{"compound": "Cd3MgS3Se", "space_group": "P3m1, no. 156", "method": "DFT-PBE", "volume [Å³ per atom]": 26.3}
{"compound": "ordered Mg0.75Zn0.25O", "space_group": "Pm-3m, no. 221", "system": "+2.4% shear strain between [001] and [110]", "method": "RPBE", "computed band gap [eV]": 2.07}
{"compound": "KNaCo4Se4", "space_group": "C2/m, no. 12", "system": "+1.5% biaxial strain in the (001) plane", "method": "DFT-PBEsol", "computed band gap [eV]": 0.00}
{"compound": "Ba3HfPb2O9", "space_group": "P4/mmm, no. 123", "method": "MACE-MPA-0 (machine-learned potential)", "bulk modulus [GPa]": 118}
{"compound": "Pb2Sn2Se3S", "space_group": "I4/mmm, no. 139", "method": "PET-OMat-S (machine-learned potential)", "volume [Å³ per atom]": 28.3}
{"compound": "Ru3Rh", "space_group": "R-3m, no. 166", "method": "DFT-PBE", "formation energy [eV per atom]": 0.07}
{"compound": "InGaSSe", "space_group": "R3m", "system": "-0.8% biaxial strain in the (0001) plane", "method": "PBE+D3(BJ)", "lattice constant a [Å]": 3.789, "lattice constant c [Å]": 24.12, "density [g/cm³]": 4.910, "mean distance to the nearest neighbour [Å]": 2.499, "shortest distance from S to its first shell of neighbours [Å]": 2.517, "longest distance from S to its first shell of neighbours [Å]": 2.517}
{"compound": "ordered Ta0.5Nb0.5W", "space_group": "C2/m, no. 12", "system": "C2/m order with 67% unlike pairs", "method": "DFT-PBEsol", "volume [Å³ per atom]": 16.5}
{"compound": "ordered Hf0.5Ti0.5O2", "space_group": "P-4m2, no. 115", "method": "GW (G0W0 from PBE)", "computed smallest direct gap [eV]": 4.034}
{"compound": "RuCo3Si8", "space_group": "C2/m", "method": "GFN1-xTB (tight binding)", "shear modulus (Hill average) [GPa]": 32.76, "Young's modulus (Hill average) [GPa]": 92.05, "Poisson's ratio (Hill average)": 0.405, "longitudinal speed of sound in a polycrystal [km/s]": 6.513, "transverse speed of sound in a polycrystal [km/s]": 2.602, "elastic Debye temperature [K]": 360.9}
{"compound": "33R-SiC", "space_group": "R3m, no. 160", "system": "+3% uniaxial strain along [11-20], other dimensions held", "method": "DFT-PBEsol", "hole mass (harmonic mean over directions) [m_e]": 0.569, "energy relative to the unstrained cell [meV/atom]": 13.54, "uniaxial stress, positive in tension [GPa]": 13.67, "observed": "unstrained SiC (phase not stated): hole mass = 1 m_e"}
{"compound": "ordered GaSe0.875S0.125", "space_group": "Cm, no. 8", "method": "PBE+D3", "computed band gap [eV]": 0.83}
{"compound": "CaZnO2", "space_group": "P-4m2, no. 115", "method": "SevenNet-l3i5 (machine-learned potential)", "bulk modulus [GPa]": 90}
{"compound": "CdSiO3", "space_group": "R-3c, no. 167", "method": "DFT-PBEsol", "volume [Å³ per atom]": 9.4, "observed": "CdSiO3 (P21/c): volume = 12.62 Å³/atom (293 K, diffraction)"}
{"compound": "K2Mg2SbBi", "space_group": "P4mm, no. 99", "method": "DFT-PBE", "lowest optical phonon at the zone centre (negative if imaginary) [cm⁻¹]": 62.65}
{"compound": "BaMnGa4O8", "space_group": "Imm2, no. 44", "method": "DFT (r2SCAN)", "largest spin moment on one atom [μB]": 4.590}
{"compound": "LiBiSbCl", "space_group": "R3m", "system": "at 1 GPa", "method": "DFT-PBE", "hole mass (harmonic mean over directions) [m_e]": 0.184}
{"compound": "Zn5S2Se2Te", "space_group": "R3m", "system": "+0.8% biaxial strain in the (10-10) plane", "method": "DFT-PBE", "lattice constant c [Å]": 49.99, "density [g/cm³]": 4.768, "mean distance to the nearest neighbour [Å]": 2.434, "shortest distance from S to its first shell of neighbours [Å]": 2.352, "longest distance from S to its first shell of neighbours [Å]": 2.446, "strain normal to the (10-10) plane [%]": -0.599}
{"compound": "HfNb3", "space_group": "P2/m, no. 10", "method": "DFT-PBEsol", "lattice constant a [Å]": 2.921, "lattice constant b [Å]": 4.617, "lattice constant c [Å]": 5.534, "density [g/cm³]": 10.35, "mean distance to the nearest neighbour [Å]": 2.818, "β of the conventional cell [°]": 100.6}
{"compound": "MgPbPAs", "space_group": "R3m", "method": "PBE+SOC", "density of states within about 0.2 eV of the Fermi level [states/eV per atom]": 0.188, "mean Fermi velocity [10⁵ m/s]": 2.796}
{"compound": "In2GaAs3", "space_group": "Imm2", "method": "PBE+D3", "volume [Å³ per atom]": 27.1}
{"compound": "Mg3Pt3As4", "space_group": "P-43m", "method": "PET-OMat-S (machine-learned potential)", "formation energy [eV per atom]": -0.31}
{"compound": "BeNi", "space_group": "Pm-3m, no. 221", "system": "-0.8% biaxial strain in the (001) plane", "method": "DFT-PBEsol", "computed band gap [eV]": 0.00}
{"compound": "B2 ZrRu", "space_group": "Pm-3m, no. 221", "method": "DFT-PBE", "volume [Å³ per atom]": 17.4, "observed": "volume = 17.21 Å³/atom (diffraction)"}
{"compound": "YSc6InN8", "space_group": "C2/m", "system": "at 12 GPa", "method": "DFT-PBE", "lattice constant a [Å]": 10.08, "lattice constant b [Å]": 4.516, "lattice constant c [Å]": 8.982, "density [g/cm³]": 5.311, "mean distance to the nearest neighbour [Å]": 2.209, "shortest distance from Sc to its first shell of neighbours [Å]": 2.167}
{"compound": "WAs2", "space_group": "I4/mmm, no. 139", "method": "DFT-PBE", "formation energy [eV per atom]": 0.23}
{"compound": "Cs3SbAsBr9", "space_group": "P3m1, no. 156", "method": "PET-OMat-S (machine-learned potential)", "volume [Å³ per atom]": 39.5}
{"compound": "CdHgSTe", "space_group": "R3m", "method": "DFT-PBEsol", "lattice constant a [Å]": 4.375, "lattice constant c [Å]": 21.48, "density [g/cm³]": 6.615, "mean distance to the nearest neighbour [Å]": 2.602}
{"compound": "YSc2InN4", "space_group": "I4/mmm, no. 139", "system": "+4.5% shear strain between [110] and [001]", "method": "PET-MAD-S 1.6+D3(BJ) (machine-learned potential)", "energy relative to the unstrained cell [meV/atom]": 9.975, "shear stress [GPa]": 5.758}
{"compound": "Hf2ZrS6", "system": "free-standing 2D crystal, -0.75% biaxial strain in its plane", "method": "DFT-PBE", "electron affinity [eV]": 5.21}
{"compound": "TiTaC", "space_group": "Imma, no. 74", "system": "+0.75% biaxial strain in the (001) plane", "method": "PET-OMAD-S (machine-learned potential)", "energy relative to the unstrained cell [meV/atom]": 0.261, "mean in-plane stress, positive in tension [GPa]": 0.211}
{"compound": "LuAuPF", "space_group": "R3m, no. 160", "method": "DFT (r2SCAN)", "density of states within about 0.2 eV of the Fermi level [states/eV per atom]": 0.258, "mean Fermi velocity [10⁵ m/s]": 3.317}